Computed values

EuAgSF (P4/nmm) by HSE06 hybrid DFT => lowest zone-centre optic mode frequency (negative when imaginary) 38.51 1/cm
TiGeSi (Cmmm), keeping the WGeSi lattice by HSE06 hybrid DFT => mean density of states in a window of roughly ±0.2 eV centred on EF 0.596 states/eV per atom
KICl2 (R-3m) by r2SCAN meta-GGA => lowest zone-centre optic mode frequency (negative when imaginary) 16.56 1/cm
Ti2CSi MAX phase, ε_biax = +1.5% in the (0001) plane, all other strains zero by HSE06 hybrid DFT (remark: without LO-TO splitting) => ω_max(Γ) 633 1/cm
VPt (P4/mmm) by r2SCAN meta-GGA => lattice constant a 2.684 angstrom, length of lattice vector c 3.887 angstrom, D_calc 14.59 g/cm³, mean nearest-neighbour distance 2.684 angstrom; vs measured: a = 2.694, c = 3.88 Å (diffraction)
In2AlGaSe4 (P1) by DFT (PBEsol) => distance from Ga to its farthest first-shell neighbor 2.452 angstrom
MgCd2SeSTe (Cm) by vdW-DF2 => E_f -0.85 eV/atom
Mg3SSe2 (Immm) by PET-OMAD-S (machine-learned potential) => V/N 19.3 A^3/atom
pyrite-type SiO2, external pressure of 3 GPa by vdW-DF3-opt1 => lowest zone-centre optic mode frequency (negative when imaginary) 326.7 1/cm
GeSiC (P3m1) by r2SCAN+SOC => computed bandgap 0.00 eV
Ni7Cu (Fm-3m), keeping the Pd7Cu lattice by HSE06 hybrid DFT => lowest zone-centre optic mode frequency (negative when imaginary) 85.01 1/cm
wurtz-stannite Ag2CdSiS4, +1.6% (010) biaxial strain by B1WC => computed bandgap 2.09 eV; vs measured: unstrained Ag2CdSiS4 (Pmn21): band gap = 2.56 eV (powder, diffuse reflectance)
PdO2 (P63mc), +1.5% biaxial strain in the (0001) plane, other dimensions held by r2SCAN+D3(BJ) => mean nearest-neighbour distance 2.024 angstrom, shortest Pd nearest-neighbour distance 2.024 angstrom, distance from Pd to its farthest first-shell neighbor 2.024 angstrom
B3N2P (I-4m2), -1.5% (110) biaxial strain by r2SCAN meta-GGA => strain energy Es 7.640 meV/atom, average in-plane stress (tensile positive) -10.46 GPa
InAlPAs (R3m), +0.5% biaxial strain in the (0001) plane by DFT (PBEsol) (remark: without LO-TO splitting) => ω_max(Γ) 412 1/cm
Ag2Al2TeSe3 (C2) by DFT-LDA => computed direct band gap 0.990 eV
ZnAt2 (P-3m1) by PET-MAD-S 1.6+D3(BJ) (machine-learned potential) => maximum phonon frequency at Γ (simulation cell) 146.1 1/cm
Ti5Ir (P4/mmm) by DFT (PBEsol) => compression modulus 142 GPa
Au2Ag3 (Immm) by SevenNet-l3i5 (machine-learned potential) => Voigt–Reuss–Hill shear modulus 20.25 GPa, E_VRH 57.20 GPa, νH 0.413, longitudinal wave velocity of the polycrystalline aggregate 3.214 km/s, vt (polycrystal) 1.240 km/s, elastic Debye temperature θD 159.4 K
Hf2S (P6_3/mmc) by PET-OMAD-S (machine-learned potential) => C44 89.36 GPa, νH 0.268, longitudinal wave velocity of the polycrystalline aggregate 4.335 km/s, vt (polycrystal) 2.439 km/s, elastic Debye temperature θD 303.5 K
Cd2B (P-3m1) by OFR2 => mean density of states in a window of roughly ±0.2 eV centred on EF 0.324 states/eV per atom
AuLiCu2 (P4/mmm) by PET-OMAD-S (machine-learned potential) => lowest zone-centre optic mode frequency (negative when imaginary) 127.4 1/cm
RbAlSi (P6_3/mmc) by DFT (PBEsol) => V/N 29.7 A^3/atom
Na2Li2HfO4 (C2/m) by RS-DDH+SOC => computed direct band gap 6.250 eV